Calculated properties

HfO$_2$ in Pnma was studied in PBE0 (remark: without LO-TO splitting), where its highest zone-center phonon frequency equals 777 cm⁻¹. As measured, HfO2 (P21/c) has a highest zone-centre phonon of 773 cm⁻¹ (Raman scattering).
LiCaCuSiS$_4$ in Pc was studied in r2SCAN (remark: without LO-TO splitting), where its highest zone-center phonon frequency equals 542 cm⁻¹.
NaInTe$_2$ in I4/mcm was studied in r2SCAN+rVV10 (remark: without LO-TO splitting), where its highest zone-center phonon frequency equals 194 cm⁻¹.
Within r2SCAN+U, Sr2CrVO6 in Fm-3m (remark: without LO-TO splitting) is found to have a highest zone-center phonon frequency of 788 cm⁻¹.
Within r2SCAN, Ba$_8$Hf$_3$Zr$_5$O$_{24}$ in Pm$\bar{3}$m (remark: without LO-TO splitting) is found to have a highest zone-center phonon frequency of 806 cm⁻¹.
Within r2SCAN+U, Mg$_3$NiO$_4$ in Pm$\bar{3}$m (remark: without LO-TO splitting) is found to have a highest zone-center phonon frequency of 537 cm⁻¹.
Within r2SCANh, TiTaO$_3$N in P2$_1$ (remark: without LO-TO splitting) is found to have a highest zone-center phonon frequency of 939 cm⁻¹.
Within r2SCAN+U, NaCu$_3$Ti$_2$O$_6$ in C2/m (remark: without LO-TO splitting) is found to have a highest zone-center phonon frequency of 744 cm⁻¹.
V7SbO20 in P4/n was studied in r2SCAN+rVV10 (remark: without LO-TO splitting), where its highest zone-center phonon frequency equals 1047 cm⁻¹.
Within HSE06, LaTa$_3$O$_6$ in P6$_3$/mcm (remark: without LO-TO splitting) is found to have a highest zone-center phonon frequency of 696 cm⁻¹.
Li$_2$O$_2$ in P$\bar{6}$ was studied in r2SCAN (remark: without LO-TO splitting), where its highest zone-center phonon frequency equals 880 cm⁻¹. In experiments on Li2O2 (P63/mmc), the highest zone-centre phonon is 790 cm⁻¹ (powder, Raman).
La$_{17}$Sc$_{15}$O$_{48}$ in P$\bar{1}$ was studied in r2SCAN (remark: without LO-TO splitting), where its highest zone-center phonon frequency equals 670 cm⁻¹.
Within r2SCAN+U, Ti$_5$O$_9$ in P$\bar{1}$ (remark: without LO-TO splitting) is found to have a highest zone-center phonon frequency of 784 cm⁻¹.
Within r2SCANh, MgZnIn$_4$Ge$_2$N$_8$ in Pc (remark: without LO-TO splitting) is found to have a highest zone-center phonon frequency of 747 cm⁻¹.
Sn$_3$GeS$_4$ in R3 was studied in r2SCANh (remark: without LO-TO splitting), where its highest zone-center phonon frequency equals 306 cm⁻¹.
Bi$_2$Si$_2$O$_7$ in Fd$\bar{3}$m was studied in HSE06 (remark: without LO-TO splitting), where its highest zone-center phonon frequency equals 710 cm⁻¹.
Within HSE06, Na$_3$LiPd$_2$C$_8$ in Pm (remark: without LO-TO splitting) is found to have a highest zone-center phonon frequency of 2057 cm⁻¹.
Within r2SCANh, olivine-type LiLuSiO$_4$ (remark: without LO-TO splitting) is found to have a highest zone-center phonon frequency of 1063 cm⁻¹.
Within r2SCAN, WSiO$_5$ in Pnma (remark: without LO-TO splitting) is found to have a highest zone-center phonon frequency of 1173 cm⁻¹.
Within r2SCANh, Sc$_2$WO$_6$ in P321 (remark: without LO-TO splitting) is found to have a highest zone-center phonon frequency of 867 cm⁻¹.
Within r2SCANh, YMg5Al9C10 in Cm (remark: without LO-TO splitting) is found to have a highest zone-center phonon frequency of 804 cm⁻¹.
ZnTaNbO6 in P1 was studied in HSE06 (remark: without LO-TO splitting), where its highest zone-center phonon frequency equals 822 cm⁻¹.
Hg$_4$MoO$_5$ in P2/c was studied in r2SCAN+rVV10 (remark: without LO-TO splitting), where its highest zone-center phonon frequency equals 911 cm⁻¹.
Fr$_2$Mg$_2$(SO$_4$)$_3$ in P2$_1$3 was studied in HSE06 (remark: without LO-TO splitting), where its highest zone-center phonon frequency equals 1236 cm⁻¹.
Pb4Zr3TiO12 in Cm was studied in HSE06 (remark: without LO-TO splitting), where its highest zone-center phonon frequency equals 739 cm⁻¹.
Within HSEsol, chalcopyrite GaAlAs$_2$ (remark: without LO-TO splitting) is found to have a highest zone-center phonon frequency of 373 cm⁻¹.
Within r2SCAN, B$_2$P$_2$O$_7$F$_2$ in P1 (remark: without LO-TO splitting) is found to have a highest zone-center phonon frequency of 1234 cm⁻¹.
Within r2SCAN, SrGa$_2$TiN$_4$ in P3$_1$21 (remark: without LO-TO splitting) is found to have a highest zone-center phonon frequency of 762 cm⁻¹.
Within r2SCAN+rVV10, La$_6$O$_6$(O$_2$)$_5$ in C2/m (remark: without LO-TO splitting) is found to have a highest zone-center phonon frequency of 1182 cm⁻¹.
TiTaVO$_6$ in P4$_2$nm was studied in r2SCAN (remark: without LO-TO splitting), where its highest zone-center phonon frequency equals 834 cm⁻¹.
Gd$_2$Si$_2$O$_7$ in Fd$\bar{3}$m was studied in r2SCAN (remark: without LO-TO splitting), where its highest zone-center phonon frequency equals 741 cm⁻¹.
Sc$_2$TiO$_5$ in Cmcm was studied in r2SCAN (remark: without LO-TO splitting), where its highest zone-center phonon frequency equals 782 cm⁻¹.